{"compound": "Zn₃Ti₂O₇", "space_group": "Cmc2₁, #36", "method": "an optimally tuned hybrid (PBE-based)", "tuned SR EXX fraction [%]": 21.3, "second central moment of the Wannier function used in the tuning procedure [Å²]": 1.11}
{"compound": "Zr₂FeCo₃", "space_group": "R3̄m, #166", "method": "r²SCAN", "modulus of rigidity (G) [GPa]": 61, "Young's modulus [GPa]": 161}
{"compound": "TiCrC₂", "space_group": "P6₃/mmc, #194", "method": "the RPA on the bulk modulus (on r2SCAN's orbitals)", "B_0 (RPA) [GPa]": 292}
{"compound": "Ba5Sb2O2", "space_group": "P4/mmm", "method": "r2SCAN+rVV10", "incompressibility [GPa]": 42}
{"compound": "SrPdGa₃", "space_group": "Cmcm, #63", "method": "r²SCAN", "E_f [eV/atom]": -0.66}
{"compound": "K₂MnCr₂S₆", "space_group": "C2/m, #12", "system": "temperature: 300, mass of: K, mass: 300.0", "method": "Boltzmann equation in r2SCAN, with K's mass set to 300", "remark": "without scattering by spins", "phonon thermal conductivity along the b axis at T = 300 K from r²SCAN Boltzmann transport calculations with the mass of one atomic species modified [W m-1 K-1]": 7.16, "κ_ph ∥ c (300 K, phonon BTE, DFT-r2SCAN, modified mass for one element) [W m-1 K-1]": 1.72}
{"compound": "Nb4C3", "space_group": "C2/m", "method": "r²SCAN", "magnetization M [Bohr magnetons per atom]": 0.00}
{"compound": "calcium diazide (Ca(N₃)₂)", "space_group": "Fddd, #70", "method": "Slack's formula on r2SCAN's elastic constants", "κ_lat at 300 K from Slack's equation [W m-1 K-1]": 2.7}
{"compound": "Cs2Ti5O11", "space_group": "C2/m", "method": "r2SCANh", "ε_inf": 3.72, "frequency of the softest optical mode at the Brillouin-zone center [cm-1]": 40, "ω_max(Γ) with LO–TO splitting [cm-1]": 963}
{"compound": "SnGeTe₃", "space_group": "P3̄1m, #162", "method": "r2SCAN+rVV10", "E_f [eV/atom]": -0.16}
{"compound": "Be2GeSiP4", "space_group": "I-4", "system": "(101) surface", "method": "r2SCAN+rVV10", "surface energy γ [J m-2]": 1.38}
{"compound": "MnPd₄", "space_group": "I4/m, #87", "method": "r²SCAN", "atomic volume [A^3/atom]": 14.9}
{"compound": "ZrNi₃Ga₂", "space_group": "P6/mmm, #191", "method": "r²SCAN", "principal plasma energy ratio ħω_p,mid/ħω_p,max": 0.38, "integrated solar absorptance A_sol of an optically flat surface [%]": 41, "visible light transmittance of a film 200 nm thick [%]": 0.00, "Q_LSP (−ε′/ε″) at 555 nm": 0.00, "spectral reflectance at 555 nm [%]": 49, "555 nm reflectivity contrast between light polarizations [points]": 2}
{"compound": "Cu₂ZnSiSe₂S₂", "space_group": "Pc, #7", "method": "r²SCAN", "atomic volume [A^3/atom]": 19.5}
{"compound": "Ga₂SnTe", "space_group": "I4̄2d, #122", "method": "r2SCANh", "atomic volume [A^3/atom]": 29.7}
{"compound": "Ho₂MgGeO₆", "space_group": "P2₁/c, #14", "method": "r²SCAN", "atomic volume [A^3/atom]": 10.8}
{"compound": "LuScO3", "space_group": "P63cm", "method": "r²SCAN", "remark": "or more", "heaviest principal electron mass [m₀]": 50}
{"compound": "dicesium disulfide (Cs₂S₂)", "space_group": "Immm, #71", "method": "r²SCAN", "E_f [eV/atom]": -1.13}
{"compound": "TlYP2Se6", "space_group": "P21", "method": "r²SCAN", "volumetric mass density [g/cm3]": 5.12, "formation energy with respect to competing phases [meV/atom]": -32, "cohesive energy (E_coh) [eV/atom]": 3.58}
{"compound": "Tl₂Ba₃O₆", "space_group": "I4/mmm, #139", "method": "HSE", "calculated min. direct gap [eV]": 1.41}
{"compound": "X2-yttrium oxyorthosilicate", "experimental value": "highest zone-centre phonon = 970.5 cm⁻¹ (infrared generalized ellipsometry)", "method": "HSE", "remark": "without LO-TO splitting", "highest optical phonon frequency at Γ [cm-1]": 998}
{"compound": "ScAl₇N₈", "space_group": "Cm, #8", "method": "r²SCAN", "incompressibility [GPa]": 199}
{"compound": "Li₄Mn₂Ti₃V₃O₁₆", "space_group": "P1, #1", "method": "r2SCAN+U, with HSE06's ε∞", "ε_s": 25.3}
{"compound": "Y₁₀Ga₃Bi₃(0001) slab", "space_group": "P6̄2m, #189", "method": "r²SCAN", "surface energy γ [J m-2]": 0.86}